DFT results

| crystal | symmetry | system | lab value | method | remark | result |
|---|---|---|---|---|---|---|
| InP | P63mc | on the lattice of InAs | unstrained InP (cubic, F-43m): bulk modulus 71 GPa | PBE+D3(BJ) | - | bulk modulus 36 GPa |
| Ti3Ni3Al2 | Pm | - | - | MEAM (force field) | without LO-TO splitting | top optical phonon 494 cm-1 |
| Cr₃InN | Pm3̄m, #221 | - | - | DFT-LDA | - | density of states within about 0.2 eV of the Fermi level 1.066 states/eV per atom; shear modulus (Hill average) 132.5 GPa; Young's modulus (Hill average) 340.6 GPa; elastic constant C11 492.5 GPa; elastic constant C12 150.2 GPa; elastic constant C44 111.6 GPa |
| AsISn₂ | Pmc2₁, #26 | uniaxial strain ε = -2.4% along [001] | - | r2SCAN+rVV10 | - | density of states within about 0.2 eV of the Fermi level 0.175 states/eV per atom |
| 3C-BaO₃Ru | - | 4 GPa | BaO3Ru (9-layer polytype, R-3m) at ambient pressure: highest zone-centre phonon 625 cm⁻¹ (single crystal, 300 K, Raman scattering) | DFT (PBEsol) | without LO-TO splitting | top optical phonon 552 cm-1 |
| BrHg | I4/mmm, #139 | uniaxial strain ε = +0.8% along [100] | - | rev-vdW-DF2 | - | theoretical band gap 1.57 eV |
| TiMoRe2 | Fm-3m | - | - | revPBE | - | energy of formation -0.28 eV/atom |
| CoPd | P6̄m2, #187 | keeping the CoFe lattice | - | DFT (PBE) | - | Drude plasma energy (along c) 6.372 eV; resistivity times mean free path, ρλ (mean over directions) 6.061 10⁻¹⁶ Ω m²; resistivity times mean free path, ρλ (in the basal plane) 5.677 10⁻¹⁶ Ω m²; resistivity times mean free path, ρλ (along c) 7.008 10⁻¹⁶ Ω m² |
| Ba₃S₅Sn | I4/mcm, #140 | - | - | PET-OMAD-S+D3(BJ) (machine-learned potential) | - | volume 26.3 Å³/atom |
| VRuO4 | Cmmm | -1% biaxial strain in the (001) plane | - | DFT (PBE) | - | longest distance from V to its first shell of neighbours 1.908 Å; strain normal to the (001) plane 1.058 % |
| N₂NbZr | P3m1, #156 | [0001]–[11̄00] shear strain: +0.75% | - | DFT (PBE) | - | density of states within about 0.2 eV of the Fermi level 0.708 states/eV per atom; mean Fermi velocity 2.887 10⁵ m/s |
| niningerite (MgS) | - | - | highest zone-centre phonon 240 cm⁻¹ (infrared spectroscopy) | r2SCAN+D3(BJ)-ATM | without LO-TO splitting | top optical phonon 247 cm-1 |
| Co₂Mn | P3̄m1, #164 | - | - | DFT (PBE) | - | energy of formation 0.10 eV/atom |
| B3 AlP | - | - | - | PW91 | - | volume 20.8 Å³/atom |
| AsIn₂P | P4̄m2, #115 | uniaxial strain ε = +2% along [001] | - | GFN1-xTB (tight binding) | - | energy relative to the unstrained cell 1.320 meV/atom; uniaxial stress, positive in tension 0.780 GPa |
| rock salt CHf | - | -1% equibiaxial strain in (001) | unstrained CHf (Fm-3m): density 12.7 g/cm³ (ceramic, 298 K) | DFT (PBEsol) | - | density 13.17 g/cm³; mean distance to the nearest neighbour 2.279 Å; shortest distance from Hf to its first shell of neighbours 2.279 Å; longest distance from Hf to its first shell of neighbours 2.312 Å; strain normal to the (001) plane 0.398 % |